[PBE] CuIrMo₂ (#25), at a pressure of 8 GPa: volume per atom = 14.0 Å³/atom
[rev-vdW-DF2] WMoTe4 (P-6m2), at 4.5 GPa: volume per atom = 23.3 Å³/atom
[PBEsol] ilmenite-type SnCaO₃, at a pressure of 12 GPa: volume per atom = 12.4 Å³/atom; vs experiment: SnCaO3 (R-3) at ambient pressure: volume = 13.29 Å³/atom (diffraction)
[PBEsol] rhombohedral Ni₃Se₂, biaxial ε_∥ = -0.5%, (0001) plane: volume per atom = 14.4 Å³/atom; vs experiment: unstrained Ni3Se2 (R32): volume = 15.21 Å³/atom (diffraction)
[PET-OMat-S (machine-learned potential)] Ni₂SbBr (#115): volume per atom = 20.8 Å³/atom
[WC] NiPdPt₂Ge₄ (#6), at a pressure of 1.5 GPa: volume per atom = 15.5 Å³/atom
[SevenNet-0 (machine-learned potential)] CrTaN2 (P4/mmm): volume per atom = 9.9 Å³/atom
[PBE+D3(BJ)] ordered ReS₀.₅Se₁.₅ (#156): volume per atom = 18.4 Å³/atom
[EAM (force field)] Al₂NiCo (#123), at a pressure of 3 GPa: volume per atom = 11.4 Å³/atom
[GFN1-xTB (tight binding)] zinc-blende InP (#216), biaxial ε_∥ = -2%, (001) plane: volume per atom = 26.2 Å³/atom; vs experiment: unstrained InP (F-43m): volume = 25.03 Å³/atom (diffraction)
[r2SCAN] pyrochlore Y₂Ge₂O₇, uniaxial [111] strain of +1.2%: volume per atom = 11.2 Å³/atom; vs experiment: unstrained Y2Ge2O7 (P43212): volume = 13.01 Å³/atom (295 K, diffraction)
[PBE] ScGaLa₂O₆ (#123): volume per atom = 12.8 Å³/atom
[PET-OMat-S (machine-learned potential)] InGaP2 (Cm), +1% biaxial strain in the (001) plane: volume per atom = 23.8 Å³/atom
[WC] Pd₂Pt (#65): volume per atom = 14.7 Å³/atom
[GFN1-xTB (tight binding)] NbMoW₂S₈ (#156): volume per atom = 17.0 Å³/atom
[MS2] GaAl₂InPAs₃ (#6), biaxial ε_∥ = +0.5%, (001) plane: volume per atom = 23.6 Å³/atom
[MACE-MPA-0 (machine-learned potential)] NbTi₂N₃ (#12), biaxial ε_∥ = -3%, (001) plane: volume per atom = 9.7 Å³/atom
[r2SCAN] ZnLiH₂ (#123): volume per atom = 9.0 Å³/atom
[rigid-ion Morse (force field)] ordered Mg₀.₃₇₅Zn₀.₆₂₅O (#156), P3m1 ordering, 38% unlike pairs: volume per atom = 11.8 Å³/atom
[rigid-ion Morse (force field)] ordered Ge₀.₅Si₀.₅O₂ (#173) (remark: doubtful): volume per atom = 18.9 Å³/atom
[GFN1-xTB (tight binding)] ordered AlP₀.₅As₀.₅ (#115), uniaxial [110] strain of -1%: volume per atom = 21.4 Å³/atom
[PBE] L12 Co₃Ta (#221): volume per atom = 12.1 Å³/atom; vs experiment: volume = 12.36 Å³/atom (diffraction)
[PBEsol] CoPtFe₆ (#123): volume per atom = 11.8 Å³/atom
[PET-OMAD-S+D3(BJ) (machine-learned potential)] Nb₂LiNaO₆ (#146), at a pressure of 3 GPa: volume per atom = 10.8 Å³/atom
[SCAN] cadmoselite (CdSe): volume per atom = 28.7 Å³/atom; vs experiment: volume = 28.05 Å³/atom (diffraction)
[revPBE] RuIr (Pm-3m): volume per atom = 14.9 Å³/atom
[EAM (force field)] Co₃Fe₁₃ (#123), biaxial ε_∥ = +1.5%, (001) plane: volume per atom = 11.7 Å³/atom
[MACE-MPA-0 (machine-learned potential)] cubic ZrBaO₃, uniaxial [001] strain of -2.4%: volume per atom = 15.2 Å³/atom; vs experiment: unstrained ZrBaO3 (Pm-3m): volume = 14.73 Å³/atom (diffraction)
[rev-vdW-DF2] cubic CoGe: volume per atom = 12.4 Å³/atom
[PET-OMat-S (machine-learned potential)] Cs2SnI6 (Fm-3m): volume per atom = 48.8 Å³/atom; vs experiment: volume = 43.67 Å³/atom (293 K, diffraction)
[LDA] NiBr₂ (#166): volume per atom = 20.3 Å³/atom; vs experiment: volume = 24.21 Å³/atom (diffraction)
[PBE] Pb₄SSe₂Te (#12), uniaxial [010] strain of -1%: volume per atom = 30.6 Å³/atom